Calculated properties

Sr2MgNbO6 (C2/m, #12)
functional: MACE-MPA-0 (machine-learned potential)
heat of formation: -2.80 eV/atom

fluorite-type SnO2 (Fm-3m)
functional: LDA
heat of formation: -1.79 eV/atom
measured: SnO2 (cassiterite, P42/mnm): formation enthalpy = -581 kJ/mol, or -2.01 eV/atom (298 K)

Fe8Al3 (R-3m, #166), FM state
functional: LDA
remark: doubtful: it includes the strain energy of another functional's geometry
heat of formation: -0.18 eV/atom

Hf2MoTiO8 (C222, #21)
functional: PBEsol
heat of formation: -3.02 eV/atom

NbIr2Al (Fm-3m, #225)
functional: BLYP
heat of formation: -0.57 eV/atom

Ni8AgAu (P2/m, #10)
functional: HSE06
remark: doubtful: it includes the strain energy of another functional's geometry
heat of formation: 0.03 eV/atom

MgCdZn4Se6 (P3m1)
functional: r2SCAN
heat of formation: -0.91 eV/atom

La4ZnAg5 (Amm2, #38)
functional: PET-MAD-S 1.6 (machine-learned potential)
heat of formation: -0.30 eV/atom

C22Cl14 (C2/m, #12)
functional: r2SCAN+rVV10
heat of formation: 0.02 eV/atom

TaPt6Ni2 (C2/m, #12)
functional: PBEsol
heat of formation: -0.37 eV/atom

IrNiCu3Al5 (P4mm)
functional: BEEF-vdW
heat of formation: -0.43 eV/atom

Fe4Ir3Ni (I4/mmm, #139)
functional: SevenNet-l3i5 (machine-learned potential)
remark: not the ground state; doubtful: it relaxed to a cell whose proportions differ from the given one's by over 8%
heat of formation: -0.02 eV/atom

Rh2Pt4In7Sn (Pm)
functional: LDA
remark: doubtful: it includes the strain energy of another functional's geometry
heat of formation: -0.30 eV/atom

Au2HgGeS4 (I-42m, #121)
functional: HSE06
heat of formation: -0.11 eV/atom

Gd2Ti2O7 (C2/m)
functional: PBEsol
heat of formation: -3.39 eV/atom
measured: Gd2Ti2O7 (Fd-3m): formation enthalpy = -3823 kJ/mol (high-temperature oxide melt solution calorimetry)

BaSrZn4O6 (C2/m)
functional: PBEsol
heat of formation: -1.67 eV/atom